Simulation summary

According to DFT (PBE), ZnMn2Te4 (space group #227) (under biaxial strain of -0.8% in the (110) plane) has a net magnetization of 1.12 Bohr magnetons per atom.
According to PET-OMat-S (machine-learned potential), Sn3Si2 (space group #160) has a formation energy per atom of 0.17 eV atom⁻¹.
According to DFT (PBE), Ge3Si3N8 (space group #9) (under biaxial strain of +2.4% in the (001) plane) has an energy relative to the unstrained structure of 16.18 meV atom⁻¹ and a mean in-plane normal stress in the tension-positive convention of 9.141 GPa.
According to DFT (PBEsol), Ti2Pt2S7Se (space group #8) (remark: doubtful: the gap is so narrow that the bands may be inverted) has an orientationally averaged effective hole mass (harmonic average) of 1.402 m_0.
According to DFT (r2SCAN), beta-Si3N4 (space group #176) (under biaxial strain of -2.4% in the (0001) plane) has an energy relative to the unstrained structure of 22.52 meV atom⁻¹ and a mean in-plane normal stress in the tension-positive convention of -14.76 GPa.
At the optB88-vdW level, InGa3SeS3 (space group #156) shows an effective mass of electrons of 0.14 m_0.
According to HSE06@PBE, KAu3S2 (space group #12) (under biaxial strain of -2.25% in the (001) plane) has a calculated minimum direct energy gap of 1.948 eV.
According to DFT (PBEsol), ScTaO2 (space group #58) (under biaxial strain of +1% in the (100) plane) has a density of states N(E) averaged over approximately E_F ± 0.2 eV of 0.299 states/eV per atom, an energy relative to the unstrained structure of 3.012 meV atom⁻¹ and a mean in-plane normal stress in the tension-positive convention of 5.132 GPa.
At the PW91 level, Fe2CoPt3Ni2 (space group #47) shows a density of states N(E) averaged over approximately E_F ± 0.2 eV of 0.618 states/eV per atom, a spin polarization around the Fermi energy of -41.11 % and a max. atomic spin moment m_s of 3.009 μB.
According to DFT (r2SCAN), fcc Co (initial structure: Fmmm) (remark: doubtful: it includes the strain energy of another functional's geometry) has a structural energy difference ΔE relative to the bcc phase of 5.94 meV atom⁻¹.
According to vdW-DF-cx, MgZnTe2 (space group R3m) (-1.5% uniaxial strain along [11-20]) has an energy relative to the unstrained structure of 1.030 meV atom⁻¹ and a σ_uniaxial (tensile > 0) of -0.664 GPa.
At the vdW-DF-C09 level, rock-salt SnP (space group Fm-3m) shows a density of states N(E) averaged over approximately E_F ± 0.2 eV of 0.311 states/eV per atom and a Fermi-surface average of v_F of 14.31 10⁵ m/s.
At the HSEsol level, Ge2As2Te5 (space group #164) (under biaxial strain of -1.2% in the (0001) plane) shows a calculated minimum direct energy gap of 0.654 eV.
According to GFN1-xTB (tight binding), open-framework Si (Si24) (pressure: 6 GPa) (remark: doubtful) has an effective mass of electrons of 0.50 m_0. Experiment gives Si (phase not stated) at ambient pressure an electron mass of 0.19 m_e (smallest effective mass).
According to DFT (PBEsol), TiWAgCu (space group #99) has an average volume per atom of 15.0 Å³/atom.
At the DFT (r2SCAN) level, TaGe2 (space group #139) (uniaxial strain ∥ [100]: +3%) shows a density of states N(E) averaged over approximately E_F ± 0.2 eV of 0.258 states/eV per atom, a Fermi-surface average of v_F of 8.419 10⁵ m/s, an energy relative to the unstrained structure of 9.504 meV atom⁻¹ and a σ_uniaxial (tensile > 0) of 5.798 GPa.
At the HSE06@PBE level, Li2TaNbO6 (space group #5) (uniaxial strain ∥ [001]: +1%) shows a calculated energy gap of 5.80 eV.
According to MACE-MPA-0 (machine-learned potential), HoIr2Sn2 (space group #139) has a bulk modulus K of 133 GPa.
At the DFT (PBEsol) level, defect chalcopyrite ZnIn2Te4 (pressure: 6 GPa) shows a volume change of -12.82 %.
According to MACE-MPA-0 (machine-learned potential), CdHgSeTe (space group #156) (remark: without LO-TO splitting) has a maximum zone-center phonon frequency (no LO-TO splitting) of 151 cm-1.
At the PET-OMAD-S (machine-learned potential) level, ZrPtSi (space group P4222) (+0.5% uniaxial strain along [100]) shows an average volume per atom of 18.9 Å³/atom. Experiment gives unstrained ZrPtSi (Pnma) a volume of 16.17 Å³/atom (295 K, diffraction).
At the rev-vdW-DF2 level, MgSnN2 (space group P3m1) shows an average volume per atom of 14.3 Å³/atom.
According to PET-OMat-S (machine-learned potential), MgCo6Ga6 (space group #191) has a polycrystalline shear modulus in the Voigt-Reuss-Hill approximation of 39.52 GPa, a Young's modulus (Voigt–Reuss–Hill average) of 107.1 GPa, an elastic constant C11 of 179.0 GPa, an elastic constant C12 of 132.2 GPa, an elastic constant C13 of 66.06 GPa and an elastic constant C33 of 216.9 GPa.
At the MACE-MPA-0 (machine-learned potential) level, CdGe2HfO5 (space group #156) (remark: doubtful: it includes the strain energy of another functional's geometry) shows a formation energy per atom of -1.68 eV atom⁻¹.
According to DFT (LDA), Ag (space group I4/mmm) has a density of states N(E) averaged over approximately E_F ± 0.2 eV of 0.266 states/eV per atom and a Fermi-surface average of v_F of 14.11 10⁵ m/s.
According to DFT (LDA), h-BN (space group #194) (-2.4% axial strain along [1-100] at fixed cross-section) (remark: doubtful) has an orientationally averaged effective hole mass (harmonic average) of 0.929 m_0.
According to DFT (PBE), Sr2HfTiO6 (space group #25) (remark: doubtful: it includes the strain energy of another functional's geometry) has a formation energy per atom of -3.27 eV atom⁻¹.
According to DFT (LDA), Pb3MgSnS5 (space group #107) (+3% biaxial strain parallel to (100), zero out-of-plane strain) (remark: doubtful: the gap is so narrow that the bands may be inverted) has an effective mass of electrons of 0.24 m_0.
At the DFT (PBE) level, RbCuTaN2 (space group #115) shows a volumetric mass density of 6.308 g cm⁻³, a mean nearest-neighbor separation of 2.275 Å, a unit-cell parameter a of 3.775 Å, a c-axis lattice parameter of 6.612 Å and an average Ta-site bond length (4 nearest neighbors) of 2.069 Å.
According to DFT (PBEsol), GaAlBi2 (space group #115) has an average volume per atom of 31.9 Å³/atom.
At the PET-OMat-S+D3(BJ) (machine-learned potential) level, GeO2 (space group #56) shows an average volume per atom of 16.3 Å³/atom. When GeO2 (P42/mnm) is measured, the volume is 9.21 Å³/atom (diffraction).
According to DFT (PBE), Mg3O2Se (space group #164) has a formation energy per atom of -1.92 eV atom⁻¹.